formula; space group; case; functional; remark; result; measured
SiSn; P63mc; -; SevenNet-l3i5 (machine-learned potential); -; mean atomic volume 28.2 Å3/atom; -
ThAu2; P6/mmm; -; r2SCAN; -; mean atomic volume 22.7 Å3/atom; volume = 22.25 Å³/atom (diffraction)
Sn2F3I(110) surface; Cmcm; 8.1 Å thin film; HSE06@PBE; -; theoretical energy gap 3.50 eV; -
ordered Hf0.5Ti0.5O2; Pc; neutral Hf-on-Ti antisite defect (Hf(Ti)), 24-atom simulation cell, with respect to the elemental phases; SevenNet-l3i5 (machine-learned potential); -; formation enthalpy -1.32 eV; -
In2Ga2N3As; Pm; -; PBE; -; "cell length a 5.862 Å; b-axis length 3.582 Å; lattice constant c 6.288 Å"; -
2H-WTe2; P6_3/mmc; two-dimensional crystal, 1 ML; rev-vdW-DF2; -; "⟨d_NN⟩ 2.734 Å; thickness d from the bottommost to the topmost atom 3.642 Å; cell length a 3.533 Å"; -
AlGaMgO4; R3m; (11-20) surface, 6.3 Å film; HSEsol; -; theoretical energy gap 4.05 eV; -
TaP; I4_1md; -; r2SCAN+D3(BJ); -; "Voigt–Reuss–Hill shear modulus 137.1 GPa; Young's modulus (Voigt–Reuss–Hill average) 340.9 GPa; elastic stiffness constant C11 405.3 GPa; elastic stiffness constant C12 159.9 GPa; elastic stiffness constant C13 135.4 GPa; elastic stiffness constant C33 335.1 GPa"; -
Pt6GeSi5; Pm; -; PBE; -; average bond length from Pt to its 6 closest atoms 2.550 Å; -
AuPb2Sn2(100) surface; Aea2; 6.9 Å thin film; PBE; -; E_vac − E_F 3.78 eV; -
Co2IrAl3; P-3m1; -; PBEsol; -; "Voigt–Reuss–Hill shear modulus 111.7 GPa; Young's modulus (Voigt–Reuss–Hill average) 284.6 GPa; highest phonon frequency at q = 0 for the cell used in the calculation 388.1 cm-1; unscreened plasma energy averaged over polarisation directions 4.166 eV; ab-plane unscreened plasma frequency 4.176 eV; Drude ħω_p (c-axis component) 4.146 eV"; -
LaYO3; P3m1; (11-20) surface, 3.8 Å film; optB88-vdW; -; ionization potential (IP) 4.58 eV; -
phenacite-type Ge3N4; -; O on the N site (O(N)) (site 1 of 2), 1-in-16 replacement; PBEsol; -; "cell length a 8.152 Å; lattice constant c 3.114 Å; average distance from the dopant site to its 3 nearest neighbors 1.930 Å; lattice volume change on a per-atom basis 1.979 %"; -
theta-Al2O3; -; Ge on the Al site (Ge(Al)) (4-fold site), 25% Ge doping; PBE; -; "theoretical maximum gap around the Fermi energy 1.597 eV; theoretical HOMO-LUMO energy gap ΔE_HL 0.000 eV"; undoped Al2O3 (θ, C2/m): band gap = 7.4 eV
TlSe-type InTlTe2(101) surface; I4/mcm; 5.4 Å thin film; optB88-vdW; doubtful: the cells may differ in a second way, such as a distortion that only some of them made, so their differences needn't come from the stated change; theoretical energy gap 1.11 eV; bulk InTlTe2 (I4/mcm): band gap = 0.86 eV (indirect)
TiMoC2; R-3m; B on the C site (B(C)), 1-in-14 replacement; r2SCAN; -; mean density of states in a window of roughly ±0.4 eV centred on E_F 0.335 states/eV per atom; -
Pb3S2Se(001) surface; Immm; 6.3 Å thin film; PBEsol; -; "⟨d_NN⟩ 2.917 Å; vertical distance between the film's topmost and bottommost nuclei 4.137 Å; shortest interatomic distance 2.879 Å"; -
zinc-blende BP; -; S on the P site (S(P)), 1-in-27 replacement; PBEsol; -; "cell length a 4.518 Å; average distance from the dopant site to its 4 nearest neighbors 1.975 Å; lattice volume change on a per-atom basis -0.146 %"; -
wurtzite InP(10-10) surface; -; 3.6 Å thin film; HSE06; -; theoretical direct band gap 2.518 eV; InP (P63mc): band gap = 1.42 eV (nanostructure, 300 K, photoluminescence)
HfNiGe; I-4m2; biaxially strained by +2% in the ordered crystal's own (001) plane; PBEsol; -; "cell length a 4.171 Å; lattice constant c 5.703 Å"; -
Ti2HfCN2(010) surface; Imm2; 8.7 Å thin film; r2SCAN; -; surface energy σ 1.57 J/m²; -
MgZnTe2; R3m; -; HSE06@PBE; -; theoretical direct band gap 2.134 eV; -
rhombohedral SbI3; R-3; Pb substituting for Sb, 1 in 8; LDA; doubtful: it includes the strain energy of another functional's geometry; substitution energy 0.09 eV; -
BeCd4Se2Te3; Cm; (010) surface, 6.5 Å film; HSE06@PBE; -; ionization potential (IP) 5.96 eV; -